Calculated properties

CrSn2 [P6422] | DFT-PBEsol | net magnetic moment μ 0.83 μ_B/atom
(11-20) NiFeSi4 surface [R-3m, #166], 3.8 Å film | DFT-PBE (remark: doubtful) | surface energy 1.43 J/m²
TiZrHfN3 [P3m1, #156], V_Ti×, 24-atom cell, from the pure elements | DFT-PBE | defect formation energy 2.96 eV
Se (selenium) [C2, #5] | DFT-PBE | cell length c 5.056 Å | volumetric mass density 4.534 g/cm^3 | average nearest-neighbor distance 2.407 Å | average bond length from Se to its 2 closest atoms 2.407 Å; vs lab value: Se (hexagonal, P3121): density = 4.808 g/cm³ (299 K)
(11-20) Ga2InAsSb2 surface [P3m1, #156], 6.6 Å film | r²SCAN+D4 (remark: doubtful: it includes the strain energy of another functional's geometry) | surface energy 0.58 J/m²
Sn3Si3C2Ge4 [Pmm2, #25], As_Ge (site 4 of 4), 25% As | DFT-PBEsol | mean density of states in a window of roughly ±0.4 eV centred on EF 0.275 states/eV per atom
CrW2HfN2 [P4mm, #99] | DFT (LDA) | cell volume per atom 11.5 Å³/atom
ordered Ge1.5Si3.5C [Cm, #8] | PET-OMat-S (machine-learned potential) | formation energy from the elements 0.22 eV/atom
Mg4ZnCd2O7 [Cm] | SevenNet-l3i5 (machine-learned potential) | formation energy from the elements -1.96 eV/atom
SiO2 [P-1], neutral Si vacancy (site 1 of 2), 36-atom cell | DFT-PBEsol | average displacement of first-nearest-neighbor atoms away from the defect site -0.091 Å | displacement d_max of the most displaced host atom 0.541 Å
C49 HfSi2 [Cmcm], (001) surface, 5.5 Å film | DFT-PBE | mean density of states in a window of roughly ±0.2 eV centred on EF 0.478 states/eV per atom
B12AsP [R3m], C substituting for B (site 1 of 4), 1 in 48 | MACE-MPA-0+D3(BJ) (machine-learned potential) | substitution energy 1.63 eV
TiAl (titanium aluminide) [P4/nmm, #129] | r²SCAN+rVV10 (remark: doubtful: it includes the strain energy of another functional's geometry) | formation energy from the elements -0.19 eV/atom; vs lab value: TiAl (L10 (γ), P4/mmm): formation enthalpy = -75.3 kJ/mol (298 K)
Sn2CuAu [Pnnm, #58] | DFT (LDA) | calculated band gap 0.00 eV
Cu2Sb (dicopper antimonide) [P4/nmm, #129], Ge_Sb, 1 in 8 | DFT-PBEsol | mean density of states in a window of roughly ±0.4 eV centred on EF 0.295 states/eV per atom
Cs2SnI6 (cesium hexaiodostannate) [Fm-3m, #225] | BLYP | cell volume per atom 55.3 Å³/atom; vs lab value: volume = 43.67 Å³/atom (293 K, diffraction)